Calculated properties

## L10 NiPt, (110) facet, 17.1 Å thick film
PBEsol results
remark: doubtful
magnetization M: 0.56 μB/atom

## CoB, (010) film, about 11 Å thick, with C for the outermost B
RPBE results
magnetization M: 0.08 μB/atom

## V4GaS8 in F-43m, (001) surface, 14.4 Å film
PBEsol results
magnetization M: 0.27 μB/atom

## Ir$_2$Co$_3$ in Immm, (001) facet, 6.5 Å thick film
LDA results
magnetization M: 1.14 μB/atom

## CrGeTe$_2$ in Pnnm, (001) facet, 8.2 Å thick film
vdW-DF-cx results
magnetization M: 1.00 μB/atom

## nickel
PBEsol results
magnetization M: 0.63 μB/atom
observed: saturation moment per atom = 0.6 μB (fcc)

## CoPd in R-3m
PBEsol results
magnetization M: 1.09 μB/atom
observed: CoPd (phase not stated): saturation moment per atom = 1.16 μB

## NaCrS2 in P-3m1, (11-20) surface, 5.3 Å film
LDA results
magnetization M: 0.46 μB/atom

## CdMnCl$_4$ in C2/m
LDA+U results
magnetization M: 0.83 μB/atom

## MnFeTe2 in P-3m1, (10-10) surface, 3.6 Å film
PBE results
magnetization M: 1.59 μB/atom

## 1T-chromium ditelluride, sheet, 2-layer
revPBE results
magnetization M: 0.82 μB/atom

## MnCoNi$_2$B$_2$ in Fmm2, (110) facet, 5.4 Å thick film
PBEsol results
magnetization M: 0.62 μB/atom

## tetragonal BaMnAu2 in P4/mmm
PBEsol results
magnetization M: 1.05 μB/atom

## VCrBr$_6$, sheet
MS2 results
magnetization M: 0.62 μB/atom

## Mn$_2$Fe$_4$CoNi in P4mm
LAK results
magnetization M: 2.61 μB/atom

## TiVCo4Sn2 in P4/mmm
r²SCAN+rVV10 results
magnetization M: 0.62 μB/atom

## MnAu2 in I4/mmm
PBE results
magnetization M: 1.33 μB/atom
observed: saturation moment per atom = 1.16 μB (in a saturating field, field-induced ferromagnetic state, above 20 kOe)

## AgP$_2$VSe$_6$ in C2
HSE03 results
magnetization M: 0.20 μB/atom
observed: saturation moment per atom = 0.15 μB (isothermal magnetization)

## Fe3Ge in Pm-3m
PBE results
magnetization M: 1.57 μB/atom
observed: saturation moment per atom = 1.65 μB (cubic L1_2 (ε1), 0 K)

## ScVSn2 in Pmn21
r2SCAN results
magnetization M: 0.41 μB/atom

## MnTiI$_6$ in R3, sheet, thickness 1 layer
rev-vdW-DF2 results
magnetization M: 0.62 μB/atom

## Ag$_2$Cr$_3$Se$_4$S$_2$Te in P3
PBEsol results
magnetization M: 0.16 μB/atom

## manganese aluminum germanide, (100) film, ~10 Å thick
PBE results
magnetization M: 0.77 μB/atom

## cadmium monoxide, (001) film, roughly 7 Å in thickness, outermost Cd sites occupied by Cu
revPBE results
remark: doubtful: a missing or small moment may come from starting with too little spin, or none
magnetization M: 0.00 μB/atom